Crystal; Space group; System; Method; Remark; Result; experimental value
Ta5Mn4Ni; P4/mmm; -; GAM; -; mean density of states in a window of roughly ±0.2 eV centred on E_F 0.644 states/eV per atom; -
PdIn2SnO6; R3; -; PBEsol; -; mean density of states in a window of roughly ±0.2 eV centred on E_F 0.562 states/eV per atom; -
beta-Cr2N; P-31m; +2% uniaxial strain along [1-100]; LAK; -; mean density of states in a window of roughly ±0.2 eV centred on E_F 0.953 states/eV per atom; -
NbPt2SSe5; P3m1, No. 156; -; rev-vdW-DF2; -; mean density of states in a window of roughly ±0.2 eV centred on E_F 0.330 states/eV per atom; -
Mo5Ni2; C2/m, No. 12; -; vdW-DF-cx; -; mean density of states in a window of roughly ±0.2 eV centred on E_F 0.833 states/eV per atom; -
Na2TiN2; P-3m1, No. 164; -; PBEsol; -; mean density of states in a window of roughly ±0.2 eV centred on E_F 0.249 states/eV per atom; -
TiMoRuCo3; R3m, No. 160; -; mBEEF; -; mean density of states in a window of roughly ±0.2 eV centred on E_F 1.495 states/eV per atom; -
CoFe3Ni4; P4/mmm, No. 123; -; r²SCAN; -; "mean density of states in a window of roughly ±0.2 eV centred on E_F 0.636 states/eV per atom; spin polarization near E_F -59.15 %; highest spin magnetic moment among all atomic sites 2.915 Bohr magnetons"; -
Ti2Cr2C3N; R-3m; -; HSE06; -; mean density of states in a window of roughly ±0.2 eV centred on E_F 0.279 states/eV per atom; -
Pt3Cu2; R-3m, No. 166; -; r2SCAN+SOC; -; mean density of states in a window of roughly ±0.2 eV centred on E_F 0.729 states/eV per atom; -
Mn2FeGaN; P4/mmm, No. 123; -; rMS-RPBEl; -; "mean density of states in a window of roughly ±0.2 eV centred on E_F 0.695 states/eV per atom; spin polarization near E_F -59.88 %; highest spin magnetic moment among all atomic sites 3.121 Bohr magnetons"; -
Co4Cu5Ni; P2/m, No. 10; ε_[100] = +0.8%, uniaxial; EV93; -; "mean density of states in a window of roughly ±0.2 eV centred on E_F 0.934 states/eV per atom; spin polarization near E_F -64.17 %; highest spin magnetic moment among all atomic sites 1.773 Bohr magnetons"; -
WGeO4; P4/mmm, No. 123; -; LDA; -; mean density of states in a window of roughly ±0.2 eV centred on E_F 0.536 states/eV per atom; -
Hf5Rh; C2/m, No. 12; -; r²SCAN; -; mean density of states in a window of roughly ±0.2 eV centred on E_F 0.961 states/eV per atom; -
Ti4SnC2Se; P-6m2; at 20 GPa; TM; -; mean density of states in a window of roughly ±0.2 eV centred on E_F 0.357 states/eV per atom; -
MnFe5Ga4; P4/mmm, No. 123; [100], [001] shear strain component = +3.38%; LDA; -; "mean density of states in a window of roughly ±0.2 eV centred on E_F 1.221 states/eV per atom; spin polarization near E_F -17.08 %; highest spin magnetic moment among all atomic sites 1.886 Bohr magnetons"; -
Mn4NiC2As; P-6m2, No. 187; +0.8% biaxial strain parallel to (11-20); r²SCAN; -; "mean density of states in a window of roughly ±0.2 eV centred on E_F 0.564 states/eV per atom; spin polarization near E_F -35.25 %; highest spin magnetic moment among all atomic sites 2.922 Bohr magnetons"; -
NbIrCo2; Amm2; -; SOGGA; -; mean density of states in a window of roughly ±0.2 eV centred on E_F 0.832 states/eV per atom; -
NbMoN2; Pmma, No. 51; -; LDA; -; mean density of states in a window of roughly ±0.2 eV centred on E_F 0.449 states/eV per atom; -
AgZn5; Cmmm; -; vdW-DF-cx; -; mean density of states in a window of roughly ±0.2 eV centred on E_F 0.283 states/eV per atom; -
Ag7Cu; P4/mmm, No. 123; -; PBEsol; -; mean density of states in a window of roughly ±0.2 eV centred on E_F 0.276 states/eV per atom; -
MgCdZn2S4; I-4m2, No. 119; -; PBEsol; -; mean density of states in a window of roughly ±0.2 eV centred on E_F 0.074 states/eV per atom; -
FeCl4; I-42m, No. 121; -; SOGGA11; -; "mean density of states in a window of roughly ±0.2 eV centred on E_F 1.169 states/eV per atom; spin polarization near E_F 100 %; highest spin magnetic moment among all atomic sites 3.074 Bohr magnetons"; -
AgNi2SbTe4; I-42m, No. 121; -; HSE06; doubtful: it relaxed to a cell whose proportions differ from the given one's by over 8%; mean density of states in a window of roughly ±0.2 eV centred on E_F 0.550 states/eV per atom; -
Al2GeO2; I4/mmm, No. 139; -; PBEsol; -; mean density of states in a window of roughly ±0.2 eV centred on E_F 0.319 states/eV per atom; -
RhCoZnAl; F-43m, No. 216; -; PBEsol; -; "mean density of states in a window of roughly ±0.2 eV centred on E_F 0.451 states/eV per atom; mean magnitude of the group velocity on the Fermi surface 4.837 10⁵ m/s; polycrystalline shear modulus in the Voigt-Reuss-Hill approximation 96.39 GPa; polycrystalline Young's modulus (Hill) 248.9 GPa; second-order elastic constant C11 288.2 GPa; second-order elastic constant C12 153.4 GPa"; -
La6C2BiSb; Fm-3m, No. 225; -; AM05; -; mean density of states in a window of roughly ±0.2 eV centred on E_F 0.744 states/eV per atom; -
Hf4Zr2FeAs2; Amm2; -1% uniaxial strain along [010]; PBEsol; -; "mean density of states in a window of roughly ±0.2 eV centred on E_F 0.890 states/eV per atom; strain energy 1.133 meV per atom; uniaxial stress (tension positive) -1.693 GPa"; -
Mn3Pt; Pm-3n; spins parallel; BLYP; -; "mean density of states in a window of roughly ±0.2 eV centred on E_F 1.426 states/eV per atom; spin polarization near E_F -3.02 %; highest spin magnetic moment among all atomic sites 0.596 Bohr magnetons"; Mn3Pt (Pm-3m): ordered moment 3 μB (for Mn, 77 K, neutron powder diffraction)
Hf2CrRh; P4/mmm, No. 123; -; r²SCAN; -; "mean density of states in a window of roughly ±0.2 eV centred on E_F 0.517 states/eV per atom; mean magnitude of the group velocity on the Fermi surface 3.437 10⁵ m/s; spin polarization near E_F -52.42 %; highest spin magnetic moment among all atomic sites 1.901 Bohr magnetons"; -
TaPtSe4; P2/m, No. 10; at a pressure of 1 GPa; r²SCAN; -; mean density of states in a window of roughly ±0.2 eV centred on E_F 0.516 states/eV per atom; -
Fe2P-type Pd2Ge; -; -; WC; -; mean density of states in a window of roughly ±0.2 eV centred on E_F 0.251 states/eV per atom; -